L21 Pd2MnSb
functional: WC
electronic density of states near the Fermi level (within about 0.2 eV): 0.388 states/eV per atom
⟨vF⟩: 5.744 10⁵ m/s
degree of spin polarisation around EF: -11.60 %
maximum spin magnetic moment on a single atom: 3.974 μ_B
experimental value: ordered moment = 4.4 μB (for Mn, magnetic and neutron diffraction study)

trigonal PbZnTeO6 in No. 149
functional: MS-B86bl
electronic density of states near the Fermi level (within about 0.2 eV): 0.240 states/eV per atom

tetragonal CuCoTi4 in No. 123
functional: SCAN+rVV10
electronic density of states near the Fermi level (within about 0.2 eV): 0.585 states/eV per atom
degree of spin polarisation around EF: -0.64 %
maximum spin magnetic moment on a single atom: 1.137 μ_B

orthorhombic Ru2La2MgLiSi4 in No. 21
functional: r2SCAN+rVV10
electronic density of states near the Fermi level (within about 0.2 eV): 0.694 states/eV per atom

Ca2LaInSi in I4mm, -1% biaxial strain in the (001) plane
functional: r²SCAN
electronic density of states near the Fermi level (within about 0.2 eV): 0.930 states/eV per atom
energy relative to the unstrained structure: 1.510 meV/atom
average in-plane stress (tensile positive): -0.809 GPa

CoN in F-43m, -1% biaxial strain in the (110) plane
functional: v2-sregTM
electronic density of states near the Fermi level (within about 0.2 eV): 0.737 states/eV per atom
⟨vF⟩: 4.823 10⁵ m/s

rhombohedral ZnRu4Mo3 in No. 166
functional: r2SCAN+SOC
electronic density of states near the Fermi level (within about 0.2 eV): 1.025 states/eV per atom

rhombohedral Sb3Se4 in No. 166, -1.2% axial strain in the [11-20] direction
functional: TASK
electronic density of states near the Fermi level (within about 0.2 eV): 0.354 states/eV per atom